DFT results

SevenNet-0 (machine-learned potential) predicts that AgAuICl (space group Cm, monoclinic) (remark: without LO-TO splitting) has a highest zone-center phonon of 294 cm-1.
r2SCAN predicts that HfTiVN3 (space group P3m1, trigonal) (-0.8% biaxial strain in the (0001) plane) (remark: without LO-TO splitting) has a highest zone-center phonon of 584 cm-1.
MACE-MPA-0 (machine-learned potential) gives C15 NbCr2 (space group Fd-3m, cubic) (+1% biaxial strain in the (001) plane) (remark: without LO-TO splitting) a highest zone-center phonon of 298 cm-1.
PBEsol predicts that ordered Sc0.625Al0.375N (space group Immm, orthorhombic) (remark: without LO-TO splitting) has a highest zone-center phonon of 691 cm-1.
PBEsol predicts that LaNiCuGa (space group R3m, rhombohedral) (remark: without LO-TO splitting) has a highest zone-center phonon of 237 cm-1.
optB88-vdW predicts that L10 MnPd (space group P4/mmm, tetragonal) (remark: not the ground state; without LO-TO splitting) has a highest zone-center phonon of 202 cm-1.
r²SCAN+D3(BJ) predicts that rutile GeO2 (space group P42/mnm, tetragonal) (remark: without LO-TO splitting) has a highest zone-center phonon of 864 cm-1. When it is measured, the highest zone-centre phonon is 870 cm⁻¹ (rutile, B2g Raman).
PBEsol gives PbGe7 (space group P-4m2, tetragonal) (remark: without LO-TO splitting) a highest zone-center phonon of 264 cm-1.
HSE06 predicts that RbZnSbCl6 (space group P312, trigonal) (remark: without LO-TO splitting) has a highest zone-center phonon of 259 cm-1.
LDA predicts that Sc3ZnAl2 (space group P4/mmm, tetragonal) (remark: without LO-TO splitting) has a highest zone-center phonon of 296 cm-1.
MACE-MPA-0+D3(BJ) (machine-learned potential) predicts that BiSBr (space group P21/m) (-0.8% biaxial strain in the (100) plane) (remark: without LO-TO splitting) has a highest zone-center phonon of 270 cm-1. When BiSBr (Pnma) is measured, the highest zone-centre phonon is 287 cm⁻¹ (at room temperature, by Raman spectroscopy, on crystals).
PET-MAD-S 1.6 (machine-learned potential) gives Zr2N2Te (space group P63/mmc, hexagonal) (+2% biaxial strain in the (0001) plane, other dimensions held) (remark: without LO-TO splitting) a highest zone-center phonon of 623 cm-1.
PBEsol predicts that AlInSbBi (space group Pmm2, orthorhombic) (remark: without LO-TO splitting) has a highest zone-center phonon of 292 cm-1.
PBEsol gives In2Al2As3Bi (space group Pmm2, orthorhombic) (remark: without LO-TO splitting) a highest zone-center phonon of 336 cm-1.
PBEsol predicts that isoferroplatinum (FePt3) (+0.8% biaxial strain in the (001) plane) (remark: not the ground state; without LO-TO splitting) has a highest zone-center phonon of 193 cm-1.
rVV10 gives ordered Hf0.5Ti0.5Se3 (space group Pm, monoclinic) (remark: without LO-TO splitting) a highest zone-center phonon of 297 cm-1.
EAM (force field) gives Ti2Pt3 (space group C2/m) (remark: without LO-TO splitting) a highest zone-center phonon of 284 cm-1.
r2SCAN predicts that chalcopyrite ZnSnAs2 (space group I-42d, tetragonal) (-2.4% uniaxial strain along [001]) (remark: without LO-TO splitting) has a highest zone-center phonon of 237 cm-1.
rVV10 gives HfSeTe (space group P3m1) (+1% biaxial strain in the (0001) plane) (remark: without LO-TO splitting) a highest zone-center phonon of 187 cm-1.
PET-OMat-S (machine-learned potential) predicts that La4Ga3Si5 (space group Cm, monoclinic) (remark: without LO-TO splitting) has a highest zone-center phonon of 379 cm-1.
HSE06 gives L21 MnCo2Al (+2.4% biaxial strain in the (111) plane) (remark: doubtful; without LO-TO splitting) a highest zone-center phonon of 292 cm-1.
PBEsol gives MnNi2Ga (space group Fm-3m) (remark: without LO-TO splitting) a highest zone-center phonon of 261 cm-1.
PET-OMat-S (machine-learned potential) predicts that Zr2CuP (space group Amm2, orthorhombic) (remark: without LO-TO splitting) has a highest zone-center phonon of 338 cm-1.
PET-MAD-S 1.6 (machine-learned potential) predicts that 9R-BaRuO3 (+0.8% uniaxial strain along [0001]) (remark: without LO-TO splitting) has a highest zone-center phonon of 612 cm-1. As measured, unstrained BaRuO3 (9-layer polytype, R-3m) has a highest zone-centre phonon of 625 cm⁻¹ (single crystal, 300 K, Raman scattering).